With SCAN, Reuss's bound, as under hydrostatic pressure, we obtain for α-BeH<sub>2</sub> (Ibam, orthorhombic) a bulk modulus B<sub>0</sub> of 26 GPa.

In the lab, Sb2S3 (Pnma) shows a bulk modulus of 26.9 GPa (pressure-volume equation of state). Calculations on stibnite (Sb<sub>2</sub>S<sub>3</sub>) with revPBE+D3 yield a bulk modulus B<sub>0</sub> of 40 GPa.

Experimentally, Mo2Zr (Fd-3m) has a bulk modulus of 200.4 GPa (C15 Laves, polycrystal, sample with 5% Mo, corrected for porosity, ultrasonic pulse-echo). With r²SCAN, we obtain for C15 Mo<sub>2</sub>Zr a bulk modulus B<sub>0</sub> of 197 GPa.

With vdW-DF2, we obtain for CsCl-type TmCd (Pm-3m) a bulk modulus B<sub>0</sub> of 53 GPa.